According to GGA-PBE, the strontium aluminum zirconium oxide SrAl$_{2}$ZrO$_{6}$ in P4/mmm has a mean atomic volume of 10 A^3/atom.
According to GGA-PBE, the lead hafnium tin oxide Pb$_{3}$HfSn$_{2}$O$_{9}$ in Cmmm has a mean atomic volume of 14 A^3/atom.
In the lab, KMnP (P4/nmm) at ambient pressure shows a volume of 22.77 Å³/atom (diffraction). At the PET-OMat-S (machine-learned potential) level, the potassium manganese phosphide KMnP in P4/nmm (under 4 GPa) (remark: not the ground state; doubtful: it relaxed to a cell whose proportions differ from the given one's by over 8%) shows a mean atomic volume of 21 A^3/atom.
At the rigid-ion Morse (force field) level, BaSrTi2O6 in P4/mmm (+1% uniaxial strain along [001]) shows a mean atomic volume of 12 A^3/atom.
According to SevenNet-l3i5 (machine-learned potential), the gallium aluminum arsenide Ga$_{2}$AlAs$_{3}$ in P3m1 has a mean atomic volume of 24 A^3/atom.
According to GGA-PBE, ordered Hf$_{0.75}$Ti$_{0.25}$N in I4/mmm has a mean atomic volume of 11 A^3/atom.
At the SevenNet-0 (machine-learned potential) level, MgZnCl4 in Cmmm shows a mean atomic volume of 22 A^3/atom.
When InN (P63mc) is measured, the volume is 15.39 Å³/atom (diffraction). According to GGA-PBEsol, cubic InN has a mean atomic volume of 16 A^3/atom.